NiPtAg2O4 (P2/m) | DFT (r2SCAN) | cell volume per atom 12.8 Å³/atom
SiSn7 (R3m) | DFT (r2SCAN) | cell volume per atom 33.3 Å³/atom
Nb2Ru3Sc (P4/mmm) | DFT (r2SCAN) (remark: doubtful) | electronic density of states near the Fermi level (within about 0.2 eV) 0.656 states/eV per atom
Al4Cu2Rh (Cmmm) | DFT (LDA) (remark: without LO-TO splitting) | maximum zone-center phonon frequency (no LO-TO splitting) 384 cm⁻¹
AlGa5Sb6 (P31m) | DFT (r2SCAN) | calculated density 5.291 g cm⁻³ | mean NN distance 2.654 Å | lattice constant a 7.494 Å | c-axis lattice parameter 7.137 Å | average nearest-neighbor distance at the 4-coordinate Sb site 2.659 Å
Fe5S4 (I4/m) | PBEsol+SOC | calculated VBM–CBM gap 0.00 eV
r-BN (R3m), under an applied pressure of 4.5 GPa | DD-r2SCANH | calculated smallest direct gap 7.169 eV; vs observed: BN (hexagonal (layered), P63/mmc): smallest direct gap 6.42 eV (film, 300 K, photocurrent excitation spectroscopy)
KS3Tl (Cmc21) | hybrid DFT (HSE06) | calculated smallest direct gap 1.819 eV
AlInLa2Mg4O2 (I4/mmm) | hybrid DFT (HSE06) | electronic density of states near the Fermi level (within about 0.2 eV) 0.159 states/eV per atom | Voigt–Reuss–Hill shear modulus 46.60 GPa | E_Hill 114.0 GPa | stiffness matrix element C11 149.8 GPa | stiffness matrix element C12 6.97 GPa | stiffness matrix element C13 32.68 GPa
AuCu4Hf (F-43m), under an applied pressure of 4 GPa | hybrid DFT (HSE06) | calculated VBM–CBM gap 0.00 eV
Al8P5Sb3 (Pm), +2.25% equibiaxial strain in (010), other strain components zero | MACE-MPA-0+D3(BJ) (machine-learned potential) | E_strain 13.50 meV atom⁻¹ | average in-plane stress (tensile positive) 3.966 GPa
BaO8PdV2 (P-3), under biaxial strain of -2% in the (11-20) plane | DFT (r2SCAN) | calculated smallest direct gap 2.175 eV
As4Ga2In3Sb (R3m) | DFT (PBEsol) | Voigt–Reuss–Hill shear modulus 27.65 GPa | E_Hill 71.08 GPa | stiffness matrix element C11 94.83 GPa | stiffness matrix element C12 36.05 GPa | stiffness matrix element C13 31.29 GPa | stiffness matrix element C33 110.6 GPa
As2Cr (C2/m), uniaxially strained by +1.5% along [001] | DFT (r2SCAN) | lowest optical phonon frequency at Γ (imaginary shown as negative) 135.6 cm⁻¹
GeIn3Sb3Sn2 (R3) | hybrid DFT (HSE06) | cell volume per atom 28.3 Å³/atom
BaMnN3 (Cmcm) | DFT (r2SCAN) | cell volume per atom 14.6 Å³/atom